{"formula": "Ge2S3Se", "sg": "Imm2", "xc": "MACE-MPA-0 (machine-learned potential)", "shear modulus (Hill average) [GPa]": 28.51, "Young's modulus (Hill average) [GPa]": 73.38, "Poisson's ratio (Hill average)": 0.287, "longitudinal speed of sound in a polycrystal [km/s]": 4.717, "transverse speed of sound in a polycrystal [km/s]": 2.579, "elastic Debye temperature [K]": 311.9}
{"formula": "BGaInN4Sc", "sg": "P2/m", "xc": "PET-OMat-S (machine-learned potential)", "shear modulus (Hill average) [GPa]": 41.53, "Young's modulus (Hill average) [GPa]": 110.8}
{"formula": "MgO6Sn2Zn", "sg": "R3", "xc": "rigid-ion Morse (force field)", "shear modulus (Hill average) [GPa]": 64.32, "Young's modulus (Hill average) [GPa]": 168.7, "elastic constant C11 [GPa]": 288.2, "elastic constant C12 [GPa]": 115.1, "elastic constant C13 [GPa]": 81.43, "elastic constant C33 [GPa]": 228.0}
{"formula": "ScGaN2", "sg": "P4/mmm", "xc": "PW91", "shear modulus (Hill average) [GPa]": 137.1, "Young's modulus (Hill average) [GPa]": 334.1, "elastic constant C11 [GPa]": 412.6, "elastic constant C12 [GPa]": 63.90, "elastic constant C13 [GPa]": 126.0, "elastic constant C33 [GPa]": 323.7}
{"formula": "zinc-blende GaAs", "sg": "F-43m", "xc": "PET-OMAD-S (machine-learned potential)", "shear modulus (Hill average) [GPa]": 37.59, "Young's modulus (Hill average) [GPa]": 94.23, "elastic constant C11 [GPa]": 97.14, "elastic constant C12 [GPa]": 46.93, "elastic constant C44 [GPa]": 49.27, "Poisson's ratio (Hill average)": 0.253, "observed": "shear modulus 46.6 GPa, Young's modulus 117 GPa, C11 119 GPa (zincblende, 300 K, recommended value), C12 53.72 GPa (zincblende, single crystal, 298 K, adiabatic), C44 59.2 GPa (cubic, single crystal), Poisson's ratio 0.29 (sphalerite)"}
{"formula": "AlN", "xc": "PET-MAD-S 1.6 (machine-learned potential)", "shear modulus (Hill average) [GPa]": 126.5, "Young's modulus (Hill average) [GPa]": 311.4, "elastic constant C11 [GPa]": 378.6, "elastic constant C12 [GPa]": 118.0, "elastic constant C13 [GPa]": 96.53, "elastic constant C33 [GPa]": 358.0, "observed": "shear modulus 127 GPa (ceramic), Young's modulus 320 GPa (ceramic, hot isostatically pressed), C11 411 GPa (wurtzite, single crystal, Brillouin scattering), C12 149 GPa, C13 99 GPa (wurtzite, 298 K), C33 395 GPa (wurtzite)"}
{"formula": "Al2In3N6Sc", "sg": "P31m", "xc": "PET-MAD-S 1.6 (machine-learned potential)", "shear modulus (Hill average) [GPa]": 71.59, "Young's modulus (Hill average) [GPa]": 187.3, "elastic constant C11 [GPa]": 264.3, "elastic constant C12 [GPa]": 123.2, "elastic constant C13 [GPa]": 102.9, "elastic constant C33 [GPa]": 276.9}
{"formula": "NSc", "sg": "P63mc", "case": "using the InN cell parameters", "xc": "PET-OMat-S+D3(BJ) (machine-learned potential)", "shear modulus (Hill average) [GPa]": 51.55, "Young's modulus (Hill average) [GPa]": 131.4, "elastic constant C11 [GPa]": 178.8, "elastic constant C12 [GPa]": 77.84, "elastic constant C13 [GPa]": 62.84, "elastic constant C33 [GPa]": 127.7}
{"formula": "NiAl5", "sg": "R-3c", "xc": "MACE-MPA-0 (machine-learned potential)", "shear modulus (Hill average) [GPa]": 20.43, "Young's modulus (Hill average) [GPa]": 57.23, "elastic constant C11 [GPa]": 135.7, "elastic constant C12 [GPa]": 83.75, "elastic constant C13 [GPa]": 80.68, "elastic constant C33 [GPa]": 110.7}
{"formula": "cubic perovskite Br3PbRb", "case": "using the CsPbBr3 cell parameters", "xc": "MACE-MPA-0 (machine-learned potential)", "shear modulus (Hill average) [GPa]": 6.93, "Young's modulus (Hill average) [GPa]": 18.58, "elastic constant C11 [GPa]": 42.01, "elastic constant C12 [GPa]": 8.07, "elastic constant C44 [GPa]": 3.42, "Poisson's ratio (Hill average)": 0.340}
{"formula": "N6Nb4TaZr", "sg": "P3m1", "xc": "PET-OMat-S (machine-learned potential)", "shear modulus (Hill average) [GPa]": 89.43, "Young's modulus (Hill average) [GPa]": 240.7, "elastic constant C11 [GPa]": 360.7, "elastic constant C12 [GPa]": 188.0, "elastic constant C13 [GPa]": 225.9, "elastic constant C33 [GPa]": 343.7}
{"formula": "LuMg6Sc", "sg": "P-6m2", "xc": "PET-OMAD-S (machine-learned potential)", "shear modulus (Hill average) [GPa]": 24.14, "Young's modulus (Hill average) [GPa]": 60.93, "elastic constant C11 [GPa]": 77.77, "elastic constant C12 [GPa]": 34.87, "elastic constant C13 [GPa]": 17.11, "elastic constant C33 [GPa]": 90.80}
{"formula": "HgCdSe2", "sg": "P63mc", "xc": "SevenNet-l3i5+D3(BJ) (machine-learned potential)", "shear modulus (Hill average) [GPa]": 11.06, "Young's modulus (Hill average) [GPa]": 30.82, "elastic constant C11 [GPa]": 64.35, "elastic constant C12 [GPa]": 43.89, "elastic constant C13 [GPa]": 36.51, "elastic constant C33 [GPa]": 72.49}
{"formula": "Mg3Zn2O5", "sg": "R-3m", "xc": "MACE-MPA-0 (machine-learned potential)", "shear modulus (Hill average) [GPa]": 81.27, "Young's modulus (Hill average) [GPa]": 208.4, "elastic constant C11 [GPa]": 292.1, "elastic constant C12 [GPa]": 98.63, "elastic constant C13 [GPa]": 85.76, "elastic constant C33 [GPa]": 309.6}
{"formula": "FeMnNi6", "sg": "P4/mmm", "xc": "MACE-MPA-0 (machine-learned potential)", "shear modulus (Hill average) [GPa]": 99.39, "Young's modulus (Hill average) [GPa]": 255.3, "elastic constant C11 [GPa]": 289.1, "elastic constant C12 [GPa]": 151.0, "elastic constant C13 [GPa]": 153.3, "elastic constant C33 [GPa]": 282.5}
{"formula": "InGa5Sb6", "sg": "R3", "xc": "SevenNet-0 (machine-learned potential)", "shear modulus (Hill average) [GPa]": 14.60, "Young's modulus (Hill average) [GPa]": 38.93, "elastic constant C11 [GPa]": 58.98, "elastic constant C12 [GPa]": 30.74, "elastic constant C13 [GPa]": 27.17, "elastic constant C33 [GPa]": 62.94}
{"formula": "cubic AsB", "xc": "r2SCAN", "shear modulus (Hill average) [GPa]": 137.4, "Young's modulus (Hill average) [GPa]": 312.4, "elastic constant C11 [GPa]": 291.7, "elastic constant C12 [GPa]": 68.85, "elastic constant C44 [GPa]": 158.2, "observed": "shear modulus 128 GPa (zinc blende, single crystal, from measured elastic constants), Young's modulus 388 GPa (cubic, single crystal), C11 285 GPa (cubic, single crystal, 298 K), C12 79.5 GPa (zinc blende, single crystal, from C11 and literature bulk modulus), C44 173 GPa (single crystal, 295 K, picosecond interferometry)"}
{"formula": "AuGaSeTe", "sg": "P4/mmm", "xc": "MACE-MPA-0 (machine-learned potential)", "shear modulus (Hill average) [GPa]": 26.06, "Young's modulus (Hill average) [GPa]": 69.10, "elastic constant C11 [GPa]": 100.9, "elastic constant C12 [GPa]": 63.72, "elastic constant C13 [GPa]": 39.74, "elastic constant C33 [GPa]": 108.6}
{"formula": "CdSe2Zn", "sg": "P-4m2", "xc": "MACE-MPA-0 (machine-learned potential)", "shear modulus (Hill average) [GPa]": 17.82, "Young's modulus (Hill average) [GPa]": 47.48, "elastic constant C11 [GPa]": 76.95, "elastic constant C12 [GPa]": 21.73, "elastic constant C13 [GPa]": 40.99, "elastic constant C33 [GPa]": 63.98}
{"formula": "YSc2In2N5", "sg": "R3m", "xc": "MACE-MPA-0 (machine-learned potential)", "shear modulus (Hill average) [GPa]": 105.5, "Young's modulus (Hill average) [GPa]": 261.9, "elastic constant C11 [GPa]": 324.4, "elastic constant C12 [GPa]": 98.89, "elastic constant C13 [GPa]": 83.48, "elastic constant C33 [GPa]": 339.8}
{"formula": "Hf2O8SiSn", "sg": "I-4m2", "xc": "MACE-MPA-0+D3(BJ) (machine-learned potential)", "shear modulus (Hill average) [GPa]": 57.80, "Young's modulus (Hill average) [GPa]": 158.6, "elastic constant C11 [GPa]": 323.8, "elastic constant C12 [GPa]": 117.0, "elastic constant C13 [GPa]": 141.4, "elastic constant C33 [GPa]": 429.8}
{"formula": "wurtzite InAs", "sg": "P63mc", "xc": "PET-MAD-S 1.6+D3(BJ) (machine-learned potential)", "shear modulus (Hill average) [GPa]": 26.22, "Young's modulus (Hill average) [GPa]": 68.39, "elastic constant C11 [GPa]": 95.28, "elastic constant C12 [GPa]": 44.34, "elastic constant C13 [GPa]": 32.62, "elastic constant C33 [GPa]": 114.4, "observed": "InAs (F-43m): Young's modulus 76 GPa (polycrystal); InAs (zincblende, F-43m): shear modulus 31.4 GPa (isotropic polycrystal average)"}
{"formula": "hcp Ir", "sg": "P63/mmc", "xc": "GFN1-xTB (tight binding)", "shear modulus (Hill average) [GPa]": 69.19, "Young's modulus (Hill average) [GPa]": 186.9, "energy relative to the fcc structure [meV/atom]": 60.05, "observed": "Ir (Fm-3m): shear modulus 209.86 GPa; Ir (fcc, Fm-3m): Young's modulus 517 GPa (293 K, static)"}
{"formula": "GaP2Tl", "sg": "R3m", "xc": "MACE-MPA-0 (machine-learned potential)", "shear modulus (Hill average) [GPa]": 24.21, "Young's modulus (Hill average) [GPa]": 64.69, "elastic constant C11 [GPa]": 96.68, "elastic constant C12 [GPa]": 44.97, "elastic constant C13 [GPa]": 45.54, "elastic constant C33 [GPa]": 131.3}
{"formula": "Al6CuNi5", "sg": "Cmmm", "xc": "MACE-MPA-0 (machine-learned potential)", "shear modulus (Hill average) [GPa]": 64.49, "Young's modulus (Hill average) [GPa]": 171.1, "Poisson's ratio (Hill average)": 0.327, "longitudinal speed of sound in a polycrystal [km/s]": 6.507, "transverse speed of sound in a polycrystal [km/s]": 3.301, "elastic Debye temperature [K]": 479.4}
{"formula": "AlC3W4", "sg": "P63/mmc", "xc": "PET-OMAD-S (machine-learned potential)", "shear modulus (Hill average) [GPa]": 99.64, "Young's modulus (Hill average) [GPa]": 262.9, "elastic constant C11 [GPa]": 356.4, "elastic constant C12 [GPa]": 151.8, "elastic constant C13 [GPa]": 205.0, "elastic constant C33 [GPa]": 351.9}
{"formula": "MgZnSSe", "sg": "R3m", "xc": "PBEsol", "shear modulus (Hill average) [GPa]": 30.30, "Young's modulus (Hill average) [GPa]": 80.57, "elastic constant C11 [GPa]": 130.3, "elastic constant C12 [GPa]": 61.03, "elastic constant C13 [GPa]": 45.55}
{"formula": "AgAl2Ni", "sg": "R-3m", "xc": "MACE-MPA-0 (machine-learned potential)", "shear modulus (Hill average) [GPa]": 36.08, "Young's modulus (Hill average) [GPa]": 96.69, "elastic constant C11 [GPa]": 144.0, "elastic constant C12 [GPa]": 81.73, "elastic constant C13 [GPa]": 61.64, "elastic constant C33 [GPa]": 214.9}
{"formula": "Al2BaO6Ti", "sg": "P21/m", "xc": "MACE-MPA-0 (machine-learned potential)", "shear modulus (Hill average) [GPa]": 33.53, "Young's modulus (Hill average) [GPa]": 81.61}
{"formula": "B4 MgO", "xc": "rigid-ion Morse (force field)", "shear modulus (Hill average) [GPa]": 28.04, "Young's modulus (Hill average) [GPa]": 77.80, "elastic constant C11 [GPa]": 171.6, "elastic constant C12 [GPa]": 116.5, "elastic constant C13 [GPa]": 103.4, "elastic constant C33 [GPa]": 109.0, "observed": "MgO (Fm-3m): Young's modulus 300 GPa (298 K); MgO (periclase, Fm-3m): shear modulus 130.3 GPa (298 K, isotropic average)"}
{"formula": "AlInO3", "sg": "R3m", "case": "using the GaAlO3 cell parameters", "xc": "SevenNet-0 (machine-learned potential)", "shear modulus (Hill average) [GPa]": 74.84, "Young's modulus (Hill average) [GPa]": 207.6, "elastic constant C11 [GPa]": 381.2, "elastic constant C12 [GPa]": 286.8, "elastic constant C13 [GPa]": 234.2, "elastic constant C33 [GPa]": 484.0}
{"formula": "Co3Fe2Pd3", "sg": "Fmmm", "xc": "EAM (force field)", "shear modulus (Hill average) [GPa]": 56.96, "Young's modulus (Hill average) [GPa]": 154.3}